revPBE+D3 run on eulytine-type bismuth germanate finished: lattice constant a = 10.546 Å [lab value: a = 10.524 Å (diffraction)]
PBE0 run on orthorhombic Y-Ga compound YGa (space group Cmcm) finished: lattice constant a = 4.368 Å, lattice constant b = 10.764 Å, lattice constant c = 4.087 Å [lab value: a = 4.302, b = 10.86, c = 4.073 Å (diffraction, on the paper's own axes)]
rVV10 run on rock-salt YbSe (space group Fm-3m) finished: isotropic shear modulus = 39.2 GPa, isotropic Young's modulus = 94.8 GPa, isotropic Poisson's ratio = 0.208, elastic constant C11 = 139 GPa, elastic constant C12 = 11.7 GPa, elastic constant C13 = 11.7 GPa
GGA-PBE run on Ba2B6O9(OH)4 (space group P21) finished: lattice constant a = 6.938 Å, lattice constant b = 8.795 Å, lattice constant c = 8.594 Å, cell angle β = 100.98 degrees
revPBE+D3 run on monoclinic K2EuGeSe5 (space group P21/c) finished: spin moment of Eu = 6.74 μB
HSE06, corrected for spin-orbit coupling run on galena (lead sulfide) (space group Fm-3m) finished: calculated band gap = 0.35 eV [lab value: band gap 0.4 eV (bulk)]
GGA-PBE run on tetragonal cesium superoxide finished: magnetic moment = 0.33 μB/atom
r²SCAN run on cubic sodium bromate (space group P213) finished: cohesive energy = 2.80 eV per atom
RPBE run on monoclinic potassium copper sulfide (KCu3S2) (space group C2/m) finished: formation energy = -0.42 eV/atom
B3LYP run on monoclinic lithium ytterbium tungsten oxide (LiYbW2O8) (space group P2/c) finished: formation energy = -2.67 eV/atom
r²SCAN run on yttrium orthoaluminate perovskite finished: cohesive energy = 6.88 eV per atom
HSEsol run on zircon-type scandium phosphate (space group I41/amd) finished: highest phonon at Γ with LO-TO splitting = 1240 cm⁻¹
r²SCANh run on gamma′-tetrairon nitride finished: magnetic moment = 2.25 μB/atom [lab value: saturation moment per atom 1.77 μB (γ′, antiperovskite, 0 K)]
vdW-DF-cx run on wolframite-type nickel tungstate finished: spin moment of Ni = 1.45 μB [lab value: ordered moment 2.25 μB (for Ni, by neutron diffraction, on a single crystal)]
vdW-DF-cx run on cubic erbium palladium antimonide (ErPdSb) (space group F-43m) finished: isotropic shear modulus = 49.3 GPa, isotropic Young's modulus = 127 GPa, isotropic Poisson's ratio = 0.293, elastic constant C11 = 162 GPa, elastic constant C12 = 73.1 GPa, elastic constant C13 = 73.1 GPa [lab value: Young's modulus 123 GPa (half-Heusler, polycrystal, PEM)]
HSE06 with spin-orbit coupling run on tetragonal La10OSe14 (space group I41/acd), geometry: r2SCAN-rVV10 finished: calculated least direct gap = 2.19 eV
revTPSS run on orthorhombic strontium cobalt oxide (Sr2Co2O5) (space group Ima2) finished: spin moment of Co = 2.50 μB, spin moment of O = 0.31 μB [lab value: ordered moment 3.12 μB (for Co, give or take 0.13, the larger of two, on the octahedral site, at 10 K, by neutron diffraction, on a powder)]
RPBE run on orthorhombic iron aluminum silicide (Fe3Al2Si4) (space group Cmcm) finished: volume = 12.7 Å³/atom [lab value: volume 12.81 Å³/atom (293 K, diffraction)]
rVV10 run on tetragonal lutetium nickel borocarbide (space group I4/mmm) finished: volume = 10.8 Å³/atom
vdW-DF-cx run on half-Heusler titanium nickel tin finished: bulk modulus = 137 GPa [lab value: bulk modulus 124.9 GPa]
r²SCAN run on orthorhombic potassium trihydrogen selenite (space group Pbcn) finished: lattice constant a = 16.124 Å, lattice constant b = 6.234 Å, lattice constant c = 6.336 Å
revTPSS run on monoclinic cobalt diphosphide (space group P21/c) finished: lattice constant a = 5.485 Å, lattice constant b = 5.497 Å, lattice constant c = 5.562 Å, cell angle β = 115.01 degrees [lab value: a = 5.55, b = 5.54, c = 5.61 Å (powder, on the paper's own axes)]
r²SCAN+D4 run on cubic BaZrO3 (space group Pm-3m) finished: bulk modulus = 165 GPa
rVV10, under hydrostatic pressure run on 2H-SnS2 (space group P-3m1) finished: bulk modulus = 30 GPa [lab value: bulk modulus 27.9 GPa]
r²SCAN0 run on rhombohedral sodium metaborate (space group R-3c) finished: formation energy = -2.47 eV/atom [lab value: formation enthalpy -977 kJ/mol (298 K)]
GGA-PBE run on wurtzite-derived beryllium silicon nitride finished: lattice constant a = 5.000 Å, lattice constant b = 5.775 Å, lattice constant c = 4.701 Å [lab value: a = 4.977, b = 5.747, c = 4.674 Å (diffraction, on the paper's own axes)]
r²SCAN+rVV10, with HSE06's ε∞ run on Sr2CuO2Br2 (space group I4/mmm) finished: static dielectric constant = 8.6
QSGW with the vertex run on corundum-type Mg4Ta2O9, single point on the r2SCAN geometry finished: calculated band gap = 7.86 eV
RPBE run on orthorhombic divanadium carbide (space group Pbcn) finished: longitudinal speed of sound = 8.26 km/s, transverse speed of sound = 4.52 km/s, Debye temperature = 672 K [lab value: V2C (phase not stated): Debye temperature 490 K (calorimetric, low-temperature specific heat)]
optB86b-vdW run on triclinic BaPd(IO3)4 (space group P1) finished: lattice constant a = 5.702 Å, lattice constant b = 7.285 Å, lattice constant c = 7.987 Å, cell angle α = 105.67 degrees, cell angle β = 93.34 degrees, cell angle γ = 112.78 degrees
vdW-DF3-opt2 run on cubic Fe-Co-Ga compound Fe2CoGa (space group F-43m) finished: lattice constant a = 5.677 Å
r²SCAN+U run on huntite-type gadolinium iron borate finished: elastic constant C33 = 214 GPa, elastic constant C44 = 50.3 GPa, elastic constant C66 = 74.5 GPa